DFT results

Compound & Symmetry & System & Functional & Remark & Result & experimental value \\
\hline
Be4P6N12S & I-43m & - & r2SCAN & - & modulus of elasticity in shear 114 GPa; elastic modulus (E) 278 GPa & - \\
N2TeTh2 & I4/mmm, no. 139 & - & r2SCAN & - & magnetic moment per atom 0.00 Bohr magnetons per atom & - \\
Ca2HfTiSb2 & P-4m2 & - & r2SCAN & - & atomic volume 25.4 Å3/atom & - \\
OsIr & Pmma & - & r2SCAN & - & magnetic moment per atom 0.00 Bohr magnetons per atom & - \\
Ba2BiSb2 & Immm, no. 71 & - & PBE & - & atomic volume 37.5 Å3/atom & volume 36.55 Å³/atom (293 K, diffraction) \\
Rb2Pb2O3 & I213 & - & r2SCAN & - & magnetic moment per atom 0.00 Bohr magnetons per atom & - \\
KPtH & I4/mmm & (101) surface & r²SCAN+rVV10 & - & work function φ 1.24 eV & - \\
Bi2Ca4Se & Cc, no. 9 & H_i center & the study of a defect (r²SCAN+rVV10, against HSE06's band edges) & - & ΔEf of the defect at midgap under optimal growth conditions for its formation 0.50 eV & - \\
Ba4Pd9Ag4 & R-3m & - & r2SCAN & - & volumetric mass density 8.67 g/cm³; decomposition energy (negative if stable) 48 meV/atom; E_coh 3.75 eV atom⁻¹; DOS at the Fermi level 0.28 per eV per atom & - \\
GaSb incorporating 40% AlSb and 10^17.3 beryllium atoms per cm³, grown at 400 °C with anion share 0.65 under a hydrogen pressure of 10^−3 bar and subsequently heat-treated at 350 °C & - & - & HSE (33% exact exchange) defect energies in mass action & - & log₁₀ of the free-hole density nh in cm⁻³ 17.26; chemical potential excess over saturation -0.429 eV & - \\
(122) AcGaGe3Rh6 surface & Amm2, no. 38 & - & RPBE & - & adsorption energy of atomic nitrogen at the GGA-RPBE level -0.18 eV; difference in energy of adsorption (N minus O) at the GGA-RPBE level 0.04 eV & - \\
HgK2O4Si & C2, no. 5 & - & LDA & - & atomic volume 14.8 Å3/atom & - \\
Mo7S18Zr3 & Cm, no. 8 & - & r2SCAN & - & atomic volume 19.1 Å3/atom & - \\
Ba2NPZn & P21/m, no. 11 & - & r2SCAN & - & atomic volume 25.1 Å3/atom & - \\
InOCl & P4/nmm & - & HSE06+D3 & - & computed smallest valence-to-conduction band separation at the same k-point 2.20 eV; volumetric mass density 6.07 g/cm³; decomposition energy (negative if stable) 172 meV/atom & InOCl (Pmmn): density 4.64 g/cm³ \\
LiLu2Ru & Fm-3m & (111) surface & r2SCAN & - & surface formation energy 1.20 J m⁻² & - \\
Au film deposited at 0.05 ML/s on the Pd(100) substrate held at 320 K & - & - & VASP (PBE) & - & activation energy for step descent 0.497 eV; log10 of the number of islands per cm² 12.71; fraction of the seed layer still exposed at 1 ML 4.02 %; atoms embedded in the seed layer by exchange 0.0 % & - \\
BCsS2 & C2/c, no. 15 & P_S center & r²SCAN+rVV10, against HSE06's band edges & - & position of the defect's donor level below E_CBM 3.37 eV; dopant acceptor level above the valence band maximum 1.89 eV; ionisation energy of the defect's deepest level with respect to the closer band edge 1.89 eV & - \\
GaAs (gallium arsenide) & - & (110) surface plane & r²SCAN+rVV10 & - & E_vac − E_VBM 5.16 eV & ionisation energy 5.5 eV (zinc blende, single crystal, (110) face, cleaved in UHV) \\
BeDyNi2Si & I4mm, no. 107 & - & r2SCAN & - & formation energy per atom -0.60 eV atom⁻¹ & - \\
Au electrode on InP(110) with a spacer of MgSe 2 planes thick & - & - & PBEsol & - & log₁₀(midgap DOS) 13.31 per eV and cm²; work of separation W_sep 0.999 J m⁻²; slope parameter S 0.31 & - \\
ZrV2Ru5Ge2 & R-3m & (0001) surface & RPBE & on the Zr side of (0001), with the saddle 0.25 eV below the gas & Ea(N2(g) dissociative adsorption, RPBE) 0.00 eV & - \\
Heusler Co2MnSi & - & - & r2SCAN & - & atomic volume 10.9 Å3/atom & volume 11.09 Å³/atom (diffraction) \\
BIrNa2 & P-3m1, no. 164 & - & r2SCAN & - & magnetic moment per atom 0.00 Bohr magnetons per atom & - \\